First-principles data

At the DFT-r2SCAN level, ordered Hf₀.₅Ti₀.₅S₂ (#7) shows a harmonic average of the effective mass of holes over crystal directions of 0.415 m_e.
According to DFT-PBEsol, Ca2NCl (R-3m) has a lattice parameter a of 3.614 angstrom and a lattice parameter c of 19.58 angstrom. Experimentally, it has a = 3.666, c = 19.711 Å.
According to DFT-r2SCAN, the (100) surface of Hf5ZrN6 (C2/m) (6.8 Å film) has a D(E) averaged from about 0.2 eV below to about 0.2 eV above E_F of 0.306 states/eV per atom.
At the MS2 level, ordered Hf₀.₅Zr₀.₅SnS₄ (#21) (remark: doubtful: it includes the strain energy of another functional's geometry) shows an E_f of -0.90 eV per atom.
According to DFT (LDA), a (0 0 1)-oriented surface of rock-salt InN (4.7-Å-thick slab) has a calculated energy gap of 0.00 eV. In the lab, bulk InN (wurtzite, P63mc) shows a band gap of 0.7 eV (298 K, approximate).
At the rVV10 level, a 2D slab of ordered In₀.₅Ga₀.₅S (#186) (N = 2 layers) shows a cleaving energy of 0.32 J/m².
At the DFT-PBEsol level, antifluorite Rb2Se (Fm-3m) shows an average volume per atom of 41.8 Å³ per atom. Experiment gives it a volume of 42.97 Å³/atom (diffraction).
At the DFT-PBEsol level, Te incorporated on the Se sublattice in chalcopyrite CuGaSe₂ (#122) (1 out of 20) shows a calculated HOMO-LUMO gap of 0.127 eV.
According to DFT (LDA), a (112̄0)-oriented surface of InGa₂SbAs₂ (#156) (6.3-Å-thick slab) has an electron affinity (EA) of 4.94 eV.
At the DFT (LDA) level, a 2D slab of SnSSe (#164) (number of layers: 1) (remark: doubtful) shows an electron affinity (EA) of 5.70 eV.
According to DFT-PBEsol, S incorporated on the Cl sublattice in sylvite (KCl) (1 out of 16) has a ΔE_sub of 3.63 eV.
At the DFT-PBE level, a (112̄0)-oriented surface of In₃NAsSb (#156) (6.3-Å-thick slab) shows a calculated energy gap of 0.28 eV.
According to revPBE, the (11-20) surface of TlIn (R-3m) (5.2 Å film) has a work function Φ of 3.43 eV.
According to DFT-PBE, a 2D slab of ordered Hf₀.₄Zr₀.₆S₂ has an ionization potential (IP) of 6.44 eV.
According to MS2, B incorporated on the Si sublattice (site 1 of 3) in CSi₅ (#12) (10% B-doped) has a D(E) averaged from about 0.4 eV below to about 0.4 eV above E_F of 0.128 states/eV per atom.
According to DFT-PBE, a (1 1 0)-oriented surface of zinc-blende AlN (9.3-Å-thick slab) has an ionization potential (IP) of 5.65 eV. Measurements on AlN (P63mc) find an ionisation energy of 9.5 eV (air-exposed epitaxial film, unchanged after sputter and anneal, synchrotron ARUPS).
According to PET-MAD-S 1.6 (machine-learned potential), Hf₂ZrWC₄ (hafnium zirconium tungsten carbide) (#12) has a bulk modulus of 246 GPa.
At the DFT-HSE06 level, Ag₂PdH₂ (silver palladium hydride) (#139) shows a calculated energy gap of 0.00 eV.
At the DFT-PBEsol level, BAl3N4 (Pm) shows a calculated energy gap of 3.85 eV.
At the HSE06@PBE level, zinc-blende GaP (#216) shows a calculated max. energy gap near E_F of 2.270 eV and a calculated HOMO-LUMO gap of 2.270 eV. Measurements on GaP (F-43m) find a band gap of 2.27 eV (zincblende, 300 K).
According to DFT-PBE, neutral N on the C site in CaCN₂ (#166) (32-atom supercell) has a calculated max. energy gap near E_F of 3.201 eV and a calculated HOMO-LUMO gap of 0.000 eV.
According to PBEsol+D3(BJ), a 2D slab of ordered Mg₀.₅Zn₀.₅Br₀.₅Cl₁.₅ (remark: doubtful: it includes the strain energy of another functional's geometry) has an enthalpy of mixing from the two-dimensional end members MgZnBr₄ and MgZnCl₄ of the same structure type of -1.688 meV atom⁻¹.
According to DFT-PBEsol, N-phase NaNbO₃ (remark: doubtful: it includes the strain energy of another functional's geometry) has an E_f of -2.48 eV per atom. As measured, NaNbO3 (Pbcm) has a formation enthalpy of -1315.9 kJ/mol (298 K).
According to LAK, Hf substituting for Ti in TiWAl4 (I-4m2) (1 in 4) has a D(E) averaged from about 0.4 eV below to about 0.4 eV above E_F of 0.518 states/eV per atom.